DFT results

* WMoS4 (space group P-6m2), Bi substituting for W, 1 in 4: PBE+D3(BJ) unit-cell edge length a 3.258 Å, unit-cell parameter c 11.92 Å, doped-site bond distance d$_{avg}$, averaged over the 6 nearest neighbours 2.620 Å, relative change in volume per atom 5.326 %
* Td-WTe$_2$: PBE+D3(BJ) unit-cell edge length a 3.484 Å, unit-cell edge length b 6.264 Å, unit-cell parameter c 13.62 Å, theoretical density 9.809 g/cm³, mean NN distance 2.747 Å, average interlayer spacing 6.812 Å [measured: a = 6.282, c = 14.07 Å (Td orthorhombic, 300 K, powder XRD, on the paper's own axes), density = 9.43 g/cm³ (orthorhombic, 298 K)]
* rock-salt SrSe (space group Fm-3m): GGA-PBEsol unit-cell edge length a 6.204 Å, theoretical density 4.633 g/cm³, mean NN distance 3.102 Å, average distance from Sr to its 6 nearest neighbors 3.102 Å [measured: a = 6.246 Å (rock salt), density = 4.54 g/cm³]
* InAl3 (space group Pmmm): GGA-PBE unit-cell edge length a 2.985 Å, unit-cell edge length b 4.009 Å, unit-cell parameter c 6.486 Å, theoretical density 4.188 g/cm³, mean NN distance 2.879 Å, average distance from Al to its 11 nearest neighbors 2.956 Å